First-principles data

crystal & symmetry & case & theory & remark & result & lab value \\
\hline
B1 barium monosulfide & - & ε$_{biax}$ = +0.5% in the (001) plane & HSE06 hybrid DFT & - & theoretical smallest direct gap 3.235 eV & unstrained BaS (NaCl type, Fm-3m): smallest direct gap = 3.94 eV (single crystal, 2 K, direct gap at X point) \\
wurtzite AlP & P63mc & - & HSE06 hybrid DFT & - & theoretical smallest direct gap 3.245 eV & AlP (zincblende, F-43m): smallest direct gap = 3.62 eV (298 K) \\
La4PTe3 & Pm-3m & - & DFT-LDA & doubtful & energy of mixing from LaTe and LaP in the Fm-3m structure 41.42 meV/atom & - \\
aluminium antimonide & - & ε$_{biax}$ = +1.5% in the (001) plane & GGA-PBE & - & theoretical band gap 1.02 eV & unstrained AlSb (F-43m): band gap = 1.6 eV \\
wurtzite BeO & P63mc & at 6 GPa & WC & - & hole mass (harmonic mean over directions) 0.897 m_e & - \\
gamma-TiAl & P4/mmm & -2.4% uniaxial strain along [110] & PET-OMAD-S (machine-learned potential) & - & volume 15.7 Å³/atom & - \\
lithium indate & I4$_{1}$/amd & ε$_{biax}$ = +2% in the (001) plane & PET-OMAD-S (machine-learned potential) & - & energy relative to the unstrained cell 5.855 meV/atom; mean in-plane stress, positive in tension 4.034 GPa & - \\
ScAl$_{3}$N$_{4}$ & P3m1 & - & GGA-PBEsol & - & lowest optical phonon at the zone centre (negative if imaginary) 119.4 cm⁻¹; mean lattice thermal conductivity at 300 K 91.56 W/(m K); lattice thermal conductivity across the c axis at 300 K 115.5 W/(m K); lattice thermal conductivity along the c axis at 300 K 43.63 W/(m K); mean lattice thermal conductivity at 300 K with a single isotope of each element 91.63 W/(m K) & - \\